crystal  space group  system  functional  remark  result  observed
(0001) ScInO3 surface  R-3  14.3 Å film  DFT-LDA  -  electron affinity 3.73 eV  -
BN  -  sheet  hybrid DFT (HSE06)  -  theoretical band gap 5.63 eV  -
PtNiSi2  Pmc21  point defect Pt_{i}[0], 32-atom cell  DFT (PBEsol)  -  largest shift of a host atom 2.451 Å  -
(100) ordered Si0.5Ge0.5 surface  C2/m  12.8 Å film, hydrogen-capped  DFT-LDA  -  ionization potential 4.65 eV  -
(100) SrCu2O3 surface  Cmmm  9.8 Å film  DFT-LDA  -  density of states within about 0.2 eV of the Fermi level 0.644 states/eV per atom  -
(110) TeSe surface  P4/mmm  8.6 Å film  optB88-vdW  doubtful  density of states within about 0.2 eV of the Fermi level 0.670 states/eV per atom  -
Li2SeO4  P21/c  -  SevenNet-0 (machine-learned potential)  -  elastic Debye temperature 323.9 K  -
ZrSSe  -  sheet  DFT (PBEsol)  -  electron affinity 5.29 eV  -
InTe  P63/mmc  sheet, 3 layers  MACE-MPA-0+D3(BJ) (machine-learned potential)  -  cleavage energy 0.29 J/m²  -
FePtNi6  P4/mmm  neutral Ni vacancy (next to 8 Ni and 4 Pt), 32-atom cell  DFT (PBEsol)  -  density of states within about 0.4 eV of the Fermi level 1.149 states/eV per atom; spin polarisation near the Fermi level -54.74 %; net spin moment of the cell 28.25 μB; largest spin moment on one atom 2.829 μB  -
CrSb2  Pnnm  (010) surface, 3.4 Å film  DFT (PBE)  not the ground state  mean distance to the nearest neighbour 2.822 Å; distance between the film's outermost nuclei 2.016 Å; shortest distance between two atoms 2.822 Å  -
ZrCl4  P2/c  -  DFT-LDA  -  volume 25.0 Å³ per atom  volume = 27.82 Å³/atom (diffraction)
ordered HgS0.5Se0.5  P3m1  point defect Cd_{Hg} (site 3 of 6), 1 in 18  DFT (PBEsol)  -  theoretical gap between filled and empty levels 0.000 eV  -
(110) CsCl-type LaZn surface  Pm-3m  5.3 Å film  PBE+D4  doubtful: it includes the strain energy of another functional's geometry  surface energy 1.00 J/m²  -
(11-20) Ti2PtNiGe2 surface  R3m  8.1 Å film  BLYP  doubtful: the gap is so narrow that the bands may be crossed or inverted  theoretical band gap 0.07 eV  -
CsCl-type CsI  Pm-3m  (110) surface, 12.7 Å film  PET-OMat-S (machine-learned potential)  -  surface energy 0.09 J/m²  -